When GePd3Sn4Sr2 (space group P-4m2, #115) is calculated with DFT (r2SCAN) (remark: has imaginary modes; without LO-TO splitting), the highest-frequency Γ mode without LO–TO splitting is 191 cm^-1.
When Cl4Th (space group I41/amd, #141) is calculated with r2SCAN+rVV10 (remark: without LO-TO splitting), the highest-frequency Γ mode without LO–TO splitting is 320 cm^-1.
We ran r2SCAN+rVV10 on Al(OH)2At·2H2O (space group C2/c, #15) (remark: without LO-TO splitting) and found that its highest-frequency Γ mode without LO–TO splitting is 3726 cm^-1.
When MgO4S (space group Pnma, #62) is calculated with DFT (r2SCAN) (remark: without LO-TO splitting), the highest-frequency Γ mode without LO–TO splitting is 1304 cm^-1. Experimentally, it has a highest zone-centre phonon of 1256 cm⁻¹ (powder, Raman spectroscopy).
We ran r2SCAN+rVV10 on NH4NaPO3F·H2O (space group Pc, #7) (remark: without LO-TO splitting) and found that its highest-frequency Γ mode without LO–TO splitting is 3596 cm^-1.
We ran DFT (r2SCAN) on F2KO2P (space group Pnma, #62) (remark: without LO-TO splitting) and found that its highest-frequency Γ mode without LO–TO splitting is 1323 cm^-1. Measurements on it find a highest zone-centre phonon of 1340 cm⁻¹ (infrared spectrum).
When As2SeTe2 (space group R-3m, #166) is calculated with r2SCAN+rVV10 (remark: without LO-TO splitting), the highest-frequency Γ mode without LO–TO splitting is 224 cm^-1.
When tilasite (AsCaFMgO4) is calculated with DFT (r2SCAN) (remark: without LO-TO splitting), the highest-frequency Γ mode without LO–TO splitting is 863 cm^-1.
We ran DFT (r2SCAN) on LiBaAgGeS4 (space group I-4) (remark: without LO-TO splitting) and found that its highest-frequency Γ mode without LO–TO splitting is 389 cm^-1.
We ran DFT (r2SCAN) on AsPtSb (space group P213, #198) (remark: without LO-TO splitting) and found that its highest-frequency Γ mode without LO–TO splitting is 245 cm^-1.
We ran DFT (r2SCAN) on Cu2O4P (space group P-1, #2) (remark: without LO-TO splitting) and found that its highest-frequency Γ mode without LO–TO splitting is 1154 cm^-1.
We ran DFT (r2SCAN) on Ba3O11Te4 (space group P-1, #2) (remark: without LO-TO splitting) and found that its highest-frequency Γ mode without LO–TO splitting is 782 cm^-1.
We ran DFT (r2SCAN) on delafossite CuScO2 (space group R-3m) (remark: without LO-TO splitting) and found that its highest-frequency Γ mode without LO–TO splitting is 700 cm^-1.
When high-temperature B3Ba3O9Y is calculated with DFT (r2SCAN) (remark: without LO-TO splitting), the highest-frequency Γ mode without LO–TO splitting is 1284 cm^-1.
When CrGaMoO6 (space group P42nm, #102) is calculated with r2SCAN+U (remark: without LO-TO splitting), the highest-frequency Γ mode without LO–TO splitting is 824 cm^-1.
We ran r2SCAN+rVV10 on Si5H8Cl4 (space group I-4) (remark: without LO-TO splitting) and found that its highest-frequency Γ mode without LO–TO splitting is 2257 cm^-1.
We ran DFT (r2SCAN) on GaNb3O24P6 (space group R3, #146) (remark: without LO-TO splitting) and found that its highest-frequency Γ mode without LO–TO splitting is 1304 cm^-1.
We ran DFT (r2SCAN) on O5Sb2 (space group Cmmm, #65) (remark: has imaginary modes; without LO-TO splitting) and found that its highest-frequency Γ mode without LO–TO splitting is 913 cm^-1.
When La6O12Zr (space group R-3, #148) is calculated with DFT (r2SCAN) (remark: has imaginary modes; without LO-TO splitting), the highest-frequency Γ mode without LO–TO splitting is 609 cm^-1.
We ran DFT (r2SCAN) on GaGd3MnS7 (space group P63, #173) (remark: without LO-TO splitting) and found that its highest-frequency Γ mode without LO–TO splitting is 383 cm^-1.
We ran DFT (r2SCAN) on Ca6InO8 (space group Fm-3m, #225) (remark: without LO-TO splitting) and found that its highest-frequency Γ mode without LO–TO splitting is 484 cm^-1.
When AsBaO6Te (space group P312, #149) is calculated with DFT (r2SCAN) (remark: has imaginary modes; without LO-TO splitting), the highest-frequency Γ mode without LO–TO splitting is 651 cm^-1.
When beta-O2Te (space group Pbca, #61) is calculated with r2SCAN+rVV10 (remark: without LO-TO splitting), the highest-frequency Γ mode without LO–TO splitting is 755 cm^-1. Experimentally, O2Te (alpha-O2Te tetragonal, P41212) has a highest zone-centre phonon of 784 cm⁻¹ (single crystal, polarized Raman).
When YRhSi (space group Pnma) is calculated with DFT (r2SCAN) (remark: without LO-TO splitting), the highest-frequency Γ mode without LO–TO splitting is 335 cm^-1.
We ran DFT (r2SCAN) on Cr3KSe3 (space group P63/m, #176) (remark: without LO-TO splitting) and found that its highest-frequency Γ mode without LO–TO splitting is 277 cm^-1.
We ran r2SCAN+U on F5O2V3 (space group Immm, #71) (remark: without LO-TO splitting) and found that its highest-frequency Γ mode without LO–TO splitting is 718 cm^-1.
When F11HfIn2 (space group Ibam, #72) is calculated with DFT (r2SCAN) (remark: has imaginary modes; without LO-TO splitting), the highest-frequency Γ mode without LO–TO splitting is 628 cm^-1.
We ran r2SCAN+U on GeMoO4 (space group I41md) (remark: without LO-TO splitting) and found that its highest-frequency Γ mode without LO–TO splitting is 800 cm^-1.
We ran DFT (r2SCAN) on BaO2Sr (space group P4/mmm, #123) (remark: has imaginary modes; without LO-TO splitting) and found that its highest-frequency Γ mode without LO–TO splitting is 286 cm^-1.
When LiO6Sr3Ta (space group R-3c, #167) is calculated with DFT (r2SCAN) (remark: without LO-TO splitting), the highest-frequency Γ mode without LO–TO splitting is 748 cm^-1.
When Ba2F6Pd (space group Cmce, #64) is calculated with DFT (r2SCAN) (remark: without LO-TO splitting), the highest-frequency Γ mode without LO–TO splitting is 525 cm^-1.
When As2Ca4Te (space group Fd-3m, #227) is calculated with r2SCAN+rVV10 (remark: without LO-TO splitting), the highest-frequency Γ mode without LO–TO splitting is 262 cm^-1.